Simulation summary

Compound  Symmetry  Theory  Result  experiment
orthorhombic CsHfO3Tl  Cmcm  HSE06  computed band-gap energy 4.07 eV  -
tetragonal Ba3Fe2O7  I4/mmm  r2SCAN+U  formation energy per atom -2.32 eV atom⁻¹  -
orthorhombic LiNaTe  Pnma  r2SCAN+rVV10  mean atomic volume 24.1 Å³/atom  volume = 25.07 Å³/atom (diffraction)
rhombohedral F6SnYb2  R-3m  r²SCAN  mass density 6.21 g/cm³; energy relative to competing phases 90 meV per atom; atomisation energy per atom 4.97 eV atom⁻¹; total DOS at the Fermi energy 1.14 per eV per atom  -
tetragonal Cr4GeRh3  P4/mmm  GGA-PBE  net spin moment 0.00 μB/atom  -
hexagonal F6K2Th  P-62m  r²SCAN  bulk elastic modulus 50 GPa  -
NaFe2O4  P-1  r²SCAN  mean atomic volume 11.8 Å³/atom  -
orthorhombic Cd5Ni2O8  Immm  r2SCAN+U  maximum on-site magnetic moment 1.71 μ_B; μ_0M 0.00 T; E(lowest non-FM order) − E(FM) -7 meV per magnetic atom  -
tetragonal BePRe  I4mm  r²SCAN  formation energy per atom -0.42 eV atom⁻¹  -
tetragonal Ce2Tl  I4/mcm  r²SCAN  mass density 8.10 g/cm³  -
triclinic Br4P2STe  P1  r2SCAN+D4  mean atomic volume 34.1 Å³/atom  -
hexagonal BiH2ILi6  P63/mmc  r²SCAN  electronic dielectric permittivity ε_el (r2SCAN meta-GGA) 6.47  -